DFT results

* β-Cu2BaS2, +1% equibiaxial strain in (001): AM05 mean atomic volume 18.8 Å³ per atom; vs expt.: unstrained Cu2BaS2 (Pnma): volume 19.67 Å³/atom (diffraction)
* rock salt silver monobromide (space group Fm-3m, #225), 2 GPa: GGA-PBEsol mean atomic volume 22.1 Å³ per atom; vs expt.: AgBr (Fm-3m) at ambient pressure: volume 24.07 Å³/atom (diffraction)
* rock salt potassium bromide (space group Fm-3m, #225): PBE0@PBE calculated electronic band gap 6.42 eV; vs expt.: band gap 7.5 eV (rock-salt, approximate)
* B20 PtAl (space group P213), at 2.5 GPa: GGA-PBEsol calculated electronic band gap 0.00 eV; vs expt.: PtAl (P213) at ambient pressure: band gap 0 eV (a metal, no gap)